First-principles data

Crystal; Symmetry; Case; Theory; Volume [Å³/atom]; experiment
tetragonal SrMgAl; P4/nmm; -; PET-OMAD-S (machine-learned potential); 28.5; -
alpha-Sn; Fd-3m; at 2 GPa; GFN1-xTB (tight binding); 33.3; Sn (Fd-3m) at ambient pressure: volume = 34.19 Å³/atom (diffraction)
orthorhombic NiP; Cmcm; -; LDA; 11.5; NiP (Pbca): volume = 12.72 Å³/atom (diffraction)
YTi2InC; P4/mmm; -; HSE06; 17.6; -
CuBS2; I-42d; -; PET-OMat-S (machine-learned potential); 14.2; -
rhombohedral Ni3Ag2AuIn6; R-3; -; PBEsol; 19.4; -
tetragonal Co2Ni2GePb; P4mm; -; r2SCAN; 13.9; -
cubic Cs2AgRhCl6; Fm-3m; -; TM; 25.7; -
tetragonal ordered IrGa0.2Al0.8; P4/mmm; -; PBEsol; 13.4; -
orthorhombic Pb3CdTeS3; Pmmm; -; PBEsol; 26.4; -
BCl; P42/nmc; at 0.5 GPa; rVV10; 20.1; BCl (P42/nmc) at ambient pressure: volume = 22.29 Å³/atom (diffraction)
4H-SiC; P63mc; P = 15 GPa; GFN1-xTB (tight binding); 10.6; SiC (R3m) at ambient pressure: volume = 10.33 Å³/atom (diffraction)
delta′-NbN; P63/mmc; +1.6% uniaxial strain along [0001]; LDA; 10.4; unstrained NbN (P63/mmc): volume = 10.55 Å³/atom (diffraction)
rhombohedral Y2In2AlN5; R-3m; -; r2SCAN+rVV10; 12.5; -
MgBi2O6; P42/mnm; +3% uniaxial strain along [001]; N12; 12.8; -
tetragonal TaPdZn2; P4/mmm; -; rVV10; 15.6; -
cubic LiHfIrSi; F-43m; -; LDA; 14.0; -
Zn8SO7; P3m1; -; PBEsol; 12.5; -
cubic Mg3Ca; Fm-3m; -; r2SCAN-L; 25.1; -
monoclinic PrGaSe2; Pm; -; PBEsol; 22.6; -
Ga4N3P; P3m1; -; MACE-MPA-0 (machine-learned potential); 13.6; -
ZrS2Br2; C2/m; +1% biaxial strain in the (001) plane; BEEF-vdW; 29.4; -
tetragonal TiPd3; I4/mmm; -; EAM (force field); 15.7; TiPd3 (Pm-3m): volume = 13.94 Å³/atom (diffraction)
tetragonal PbSiAs2; I-42d; -; HSE06; 25.0; -